Computed values

crystal	symmetry	theory	result	experiment
tetragonal Cr1 Cs4 Se4	P4$_2$/nmc	HSE06	computed band gap 1.9 eV	-
orthorhombic Al1 As3 Sr3	Cmce	r2SCAN+rVV10	formation energy -1.3 eV/atom	-
half-Heusler LiCdP	-	HSE06	computed band gap 1.4 eV	band gap = 1.3 eV (half-Heusler)
RhSi	Pnma	r2SCAN+rVV10	volume 14 Å³/atom	RhSi (P21/c): volume = 13.04 Å³/atom (diffraction)